With r2SCAN, we obtain for V2Ni9Zn (space group P4/mmm) a volume per atom of 10.9 Å^3/atom. Calculations on CsNpV2O8 (space group C2/m) with r2SCAN+U yield a volume per atom of 20.3 Å^3/atom. Calculations on CsSrPuBr6 (space group P-31c) with r2SCAN+rVV10 yield a volume per atom of 42.3 Å^3/atom. Calculations on K3Pb2US6 (space group C2/m) with r2SCAN+rVV10 yield a volume per atom of 27.3 Å^3/atom. With r2SCAN+rVV10, we obtain for C26H24N2O10S2Zn (space group P-1) a volume per atom of 9.5 Å^3/atom. Calculations on Ca4MgS5 (space group Immm) with r2SCAN yield a volume per atom of 22.0 Å^3/atom. With r2SCAN, we obtain for ordered RuSb1.5As0.5 (space group Pm) a volume per atom of 20.4 Å^3/atom. With r2SCAN+U, we obtain for Tl2PbNiF6 (space group Pmmn) a volume per atom of 17.2 Å^3/atom. Calculations on Sc2ZrIn3 (space group P4/mmm) with r2SCAN yield a volume per atom of 22.1 Å^3/atom. With r2SCAN+rVV10, we obtain for KNaTl2I4 (space group P2/m) a volume per atom of 40.1 Å^3/atom. With r2SCAN+rVV10, we obtain for Tl2Zr2SnSe6 (space group C2/m) a volume per atom of 28.7 Å^3/atom. With r2SCAN+U, we obtain for LaMoF6 (space group C2/m) a volume per atom of 14.3 Å^3/atom. Calculations on LaAg2Sn2 (space group P4/nmm) with r2SCAN yield a volume per atom of 24.6 Å^3/atom. With r2SCAN+rVV10, we obtain for C34H26 (space group P-1) a volume per atom of 9.8 Å^3/atom. In the lab, it shows a volume of 10.18 Å³/atom (293 K, diffraction). With r2SCAN, we obtain for MgNi2In (space group P4/mmm) a volume per atom of 14.4 Å^3/atom. With r2SCAN, we obtain for Bi2O2(AsO4) (space group P21/c) a volume per atom of 14.0 Å^3/atom.